| Formula | Symmetry | System | Functional | Remark | net spin moment [μB/atom] | experiment |
|---|---|---|---|---|---|---|
| Ti2NbMoSe8 | Cm | - | hybrid DFT (HSE06) | - | 0.1 | - |
| cubic Cr₃Au | Pm3̄n, cubic | lattice fixed to that of V₃Au | HSE03 | - | 2.2 | - |
| orthorhombic CoNi | Pmma, orthorhombic | at a pressure of 20 GPa | DFT (r2SCAN) | - | 1.3 | CoNi (alloy, Fm-3m) at ambient pressure: saturation moment per atom = 1.235 μB (magnetic induction) |
| FeB-type manganese monoboride | - | (010) plane strained biaxially by +1.5%, remaining dimensions unchanged | DFT-PBEsol | - | 0.9 | unstrained MnB (Pnma): saturation moment per atom = 0.96 μB (extrapolated to 0 K) |
| trigonal TiMo₂S₆ | P3̄1m, trigonal | lattice fixed to that of TiSn₂S₆ | rev-vdW-DF2 | - | 0.1 | - |
| trigonal LaErCu₂Si₂ | P3̄m1, trigonal | - | hybrid DFT (HSE06) | - | 0.5 | - |
| orthorhombic Fe₂BC₃ | Fmm2, orthorhombic | - | DFT-PBEsol | - | 0.7 | - |
| triclinic Fe₄As₅O₁₃ | P1̄, triclinic | - | mBEEF | not the ground state | 0.9 | - |
| hexagonal UPd₂Al₃ | P6/mmm, hexagonal | - | PBEsol+D3(BJ) | not the ground state | 0.4 | - |
| 1T-vanadium diselenide | - | - | rVV10 | - | 0.3 | - |
| La3TiAl2O9 | P-3m1 | at 6 GPa | EV93 | - | 0.1 | - |
| FeCuC5N6O | I4mm | - | LAK | - | 0.1 | - |
| tetragonal MnCdS₂ | P4̄m2, tetragonal | - | rMGGAC | not the ground state | 1.2 | - |
| tetragonal ScCr₂Ge₂ | I4/mmm, tetragonal | - | r2SCAN+SOC | - | 0.0 | - |
| orthorhombic Ti₃Co₅ | Cmmm, orthorhombic | - | DFT (LDA) | - | 0.0 | - |
| trigonal Sr₃NiSb₂O₉ | P3̄m1, trigonal | - | HSE03 | - | 0.1 | - |
| cubic Ca₃CoO | Pm3̄m, cubic | - | hybrid DFT (HSE06) | doubtful | 0.3 | - |
| triclinic C₁₂H₃₆Cl₁₂O₆S₆Tc₃ | P1̄, triclinic | at a pressure of 3 GPa | PBEsol+SOC | - | 0.1 | - |
| tetragonal NbMn₂Fe | P4/mmm, tetragonal | - | rVV10 | - | 1.0 | - |
| cubic MnRhCoGe | F4̄3m, cubic | +2% [111] uniaxial strain, lateral dimensions fixed | DFT (LDA) | - | 1.2 | MnRhCoGe (LiMgPdSn-type (Y-type) cubic Heusler, F-43m): saturation moment per atom = 1.225 μB (5 K, vibrating sample magnetometry up to 50 kOe) |
| Cs2NaTiCl6 | Fm-3m | - | SOGGA11 | - | 0.1 | - |
| trigonal HfReS₂Se₂ | P3̄m1, trigonal | - | r2SCAN+SOC | - | 0.3 | - |
| AgMnTiS4 | Imma | +3% biaxial strain in the (001) plane | hybrid DFT (HSE06) | - | 0.0 | - |
| monoclinic molybdenum tetrabromide (MoBr₄) | C2/m, monoclinic | [001] axis strained uniaxially by -0.8% | HISS | - | 0.2 | - |